At the HSE06 hybrid DFT level, TiTa₄Mo₅ (P4/mmm, No. 123) shows a theoretical E_g of 0.00 eV.

At the GGA-PBEsol level, MgSn₅Te₆ (C2/m, No. 12) (remark: doubtful: the gap is so narrow that the bands may be crossed or inverted) shows a theoretical E_g of 0.11 eV.

According to PBEsol+DMFT, CoFePtNi (P2/m, No. 10) has a theoretical E_g of 0.00 eV.

At the HSE12s level, TiTaO4 (P21/c) shows a theoretical E_g of 2.10 eV.

According to GGA-PBEsol, the (0001) surface of Au₂Ga₂Sn (P6₃/mmc, No. 194) (6.4 Å film) has a theoretical E_g of 0.00 eV.

At the HSE06 hybrid DFT level, the (101̄0) surface of MgRh₃In₂ (P3̄m1, No. 164) (15.5 Å film) shows a theoretical E_g of 0.00 eV.

According to rMS-RPBEl, CoNi₃Mn₄ (Im3̄m, No. 229) has a theoretical E_g of 0.00 eV.

At the HSEsol+SOC level, the (100) surface of Sn₂HgBi₂ (P4/mbm, No. 127) (4.3 Å film) shows a theoretical E_g of 0.00 eV.

According to HSE06 hybrid DFT, the (100) surface of europium(III) fluoride (Pnma, No. 62) (9.9 Å film) has a theoretical E_g of 4.47 eV.

At the r2SCAN+rVV10 level, the (100) surface of Mg3ZnO4 (P4/nmm) (4.5 Å film) shows a theoretical E_g of 0.79 eV.

At the GGA-PBEsol level, the (100) surface of LaRhGe (I4₁md, No. 109) (8.7 Å film) shows a theoretical E_g of 0.00 eV.

At the rSCAN level, WPd4 (I4/m) shows a theoretical E_g of 0.00 eV.

At the HSE06 hybrid DFT level, the (001) surface of Rb₂TlBr₃ (Immm, No. 71) (14.3 Å film) shows a theoretical E_g of 4.39 eV.

When V2O5 (Pmmn) is measured, the optical gap is 2.38 eV (orthorhombic layered (Pmmn), optical reflectance). According to HSE06 hybrid DFT, orthorhombic vanadium pentoxide (Pmmn, No. 59) (remark: doubtful: it relaxed to a cell whose proportions differ from the given one's by over 8%) has a theoretical E_g of 3.73 eV.

At the HLE16 level, the (010) surface of Ga2AlAs3 (Cc) (6.9 Å film) shows a theoretical E_g of 1.90 eV.

At the HSE06 hybrid DFT level, a (100) film of Y₂Pd₂In (about 8 Å thick, with Ge for the outermost Pd) shows a theoretical E_g of 0.00 eV.

At the HSE06 hybrid DFT level, the (101) surface of Mg₄Pt₅Cu (P4/mmm, No. 123) (11.6 Å film) shows a theoretical E_g of 0.00 eV.

At the HSE06 hybrid DFT level, MnFe2Pt8 (C2/m) shows a theoretical E_g of 0.00 eV.

According to DFT-LDA, AuAl8 (I4/mmm) has a theoretical E_g of 0.00 eV.

At the OFR2 level, ordered MgMo₀.₅W₀.₅N₂ (C2/m, No. 12) shows a theoretical E_g of 0.87 eV.

At the PBEsol+D3(BJ) level, a sheet of InSe₃ (P1, No. 1) (1 layer) shows a theoretical E_g of 0.89 eV.

At the r2SCAN+SOC level, the (010) surface of HfPdSb (Pnma, No. 62) (10.9 Å film) shows a theoretical E_g of 0.00 eV.

According to LAK, RbSnTe₂S (P1̄, No. 2) has a theoretical E_g of 1.29 eV.

At the LC-ωPBE level, YScO₄ (Cm, No. 8) shows a theoretical E_g of 11.18 eV.